Computed values

[r2SCAN] Ni2P2Tb [I4/mmm, no. 139], (116) face, non-spin-polarized: work function = 3.82 eV
[a hybrid's calculation of manganese's light (HSE06 ΔSCF on r2SCAN+U's structure, scaled to measurement)] Mg2O3Zn [P-3m1, no. 164]: energy of Mn²⁺'s emission = 1.737 eV
[r2SCAN] Lu3O12Sb5 [I-43m, no. 217]: bulk modulus = 77 GPa
[HSEsol] Zn2Sn2As3N [C2]: energy of formation = -0.11 eV/atom
[r2SCAN] Th2RuAl3 [P63/mmc]: shear modulus = 49 GPa, Young's modulus = 128 GPa
[HSE06] O6PbS2 [Pa-3, no. 205], non-spin-polarized: energy of formation = -0.94 eV/atom
[r2SCAN] CoGa6Sn2 [P-62m, no. 189]: computed band gap = 0.00 eV
[r2SCAN+rVV10] YBO3 [Pnma]: energy of formation = -3.37 eV/atom
[r2SCAN] Ag4CdS7Si2 [Cc, no. 9], (010) face (remark: perhaps lowered by a distortion): surface energy = 0.47 J/m2
[r2SCAN] Cu2Ga2Y [I4/mmm, no. 139]: energy of formation = -0.48 eV/atom
[r2SCAN+rVV10] GePt2Y [Pnma, no. 62], (301) face: work function = 3.81 eV
[r2SCAN+rVV10] InTi [P4/mmm, no. 123]: density = 7.15 g/cm³, energy above competing phases = -36 meV/atom, cohesive energy = 4.06 eV/atom, states at Fermi level = 0.72 per eV per atom
[r2SCAN+rVV10] N5Sc4Ti [R-3m, no. 166]: shear modulus = 182 GPa, Young's modulus = 433 GPa
[r2SCAN+rVV10] Nb2TaW2 [Cmcm, no. 63]: net moment = 0.00 μB/atom
[r2SCAN+U] Pb3Fe2Te2O12 [Cc]: bulk modulus = 77 GPa
[r2SCAN] AlGeSe3 [P-31m, no. 162]: volume = 24.7 Å³/atom
[r2SCAN] CuGa3Hf3 [C2/m, no. 12]: net moment = 0.00 μB/atom
[r2SCAN] Ta3Te4 [P63/m, no. 176]: bulk modulus = 66 GPa
[r2SCAN+rVV10] In5Te6 [C2/m]: energy of formation = -0.41 eV/atom
[r2SCAN] AlInTe3 [Cc, no. 9], (010) face: surface energy = 0.27 J/m2
[RPBE] D019 Ir3Mo, (0001) face: adsorption energy of CO by RPBE = -1.61 eV
[r2SCAN] Au2InGe [Pmmn]: density = 11.60 g/cm³, energy above competing phases = 44 meV/atom, states at Fermi level = 0.29 per eV per atom
[r2SCAN, quasi-harmonic to first order] SiZr3 [P42/n, no. 86]: mean linear thermal expansion at 300 K by r2SCAN = 7.2 10⁻⁶/K, mean linear thermal expansion from 300 to 1000 K by r2SCAN = 7.8 10⁻⁶/K, mean Grüneisen parameter at 300 K by r2SCAN = 1.33, thermal pressure coefficient at 300 K by r2SCAN = 2.53 MPa/K
[HSE06] GeO5SrZr [C2/c, no. 15]: computed least direct gap = 5.49 eV
[r2SCAN] CGa2V3 [P4132, no. 213], S_i defect (remark: with one C atom pushed out of its site, with the framework broken): binding energy of one added S atom = -3.86 eV
[r2SCAN+rVV10] BaO4Pb3 [P-62c, no. 190]: volume = 20.4 Å³/atom
[DD-RSH-CAM, as a correction to r2SCAN] AlBi3O6 [Cmc21, no. 36], (110) face (remark: the crystal distorts in a learned potential): electron affinity by DD-RSH-CAM = 2.14 eV, ionisation energy by DD-RSH-CAM at the most stable face = 6.75 eV
[r2SCAN] Cu13Ge2 [C2/m, no. 12], (100) face: surface energy = 1.35 J/m2
[r2SCAN] Li3BiBr6 [C2]: density = 4.32 g/cm³, energy above competing phases = 10 meV/atom, cohesive energy = 2.87 eV/atom
[r2SCAN] Mg2ZrTl [P4/mmm]: energy of formation = -0.15 eV/atom
[r2SCAN] TeZr3 [I-4, no. 82]: elongation of the equilibrium shape = 1, flatness of the equilibrium shape = 1.127, share of the equilibrium shape on its main form of face = 28 %, mean surface energy of the equilibrium shape = 1.35 J/m², formation energy of a 5 nm particle = -0.337 eV per atom, sphericity of the equilibrium shape = 0.97
[r2SCAN] Mn4Fe2Ga3 [I4/mmm]: bulk modulus = 99 GPa